Simulation summary

Calculations on V2CP MAX phase in P63/mmc with r2SCAN meta-GGA yield a volume of 11 Å³ per atom.
Calculations on PbBr3 in C2/m, No. 12 with r2SCAN+rVV10 yield a volume of 35 Å³ per atom.
Calculations on the random-alloy phase of Ta1.5Cr0.5AlC in P63/mmc, No. 194 with r2SCAN meta-GGA yield a volume of 14 Å³ per atom.
Calculations on the random-alloy phase of Si0.733Ir0.267C in F-43m, No. 216 with r2SCAN meta-GGA yield a volume of 11 Å³ per atom.
Calculations on a random alloy of NiSi0.25Ge0.75 in Pnma with r2SCAN meta-GGA yield a volume of 13 Å³ per atom.
Calculations on the random-alloy phase of Pt2Al1.5In1.5 in P-3m1, No. 164 with r2SCAN meta-GGA yield a volume of 18 Å³ per atom.
Calculations on Y2Co12P7 in P-6, No. 174 with r2SCAN meta-GGA yield a volume of 12 Å³ per atom.
Calculations on the random-alloy phase of Al0.25Ir0.75F3 in R-3c, No. 167 with r2SCAN meta-GGA yield a volume of 12 Å³ per atom.
With r2SCAN meta-GGA, we obtain for tetragonal U3Si a volume of 19 Å³ per atom. Experimentally, U3Si (I4/mcm) has a volume of 19.77 Å³/atom (diffraction).
With r2SCAN meta-GGA, we obtain for Gd2Sn2O7 in Fd-3m a volume of 13 Å³ per atom.
With r2SCAN+rVV10, we obtain for CdSe6Br2 in C2/m a volume of 28 Å³ per atom.
With r2SCAN+rVV10, we obtain for MgHgCd2Se4 in I-42m, No. 121 a volume of 28 Å³ per atom.
Calculations on PbAc2Br8 in C2/m with r2SCAN+rVV10 yield a volume of 34 Å³ per atom.
With r2SCAN meta-GGA, we obtain for BaTeO3 in P21/m a volume of 19 Å³ per atom. In the lab, BaTeO3 (P21/m) shows a volume of 18.76 Å³/atom (diffraction).
With r2SCAN meta-GGA, we obtain for the random-alloy phase of MgTi0.875Ge0.125O3 in R-3, No. 148 a volume of 10 Å³ per atom.
Calculations on CuPt-ordered In2AsP in R3m with r2SCAN+rVV10 yield a volume of 27 Å³ per atom.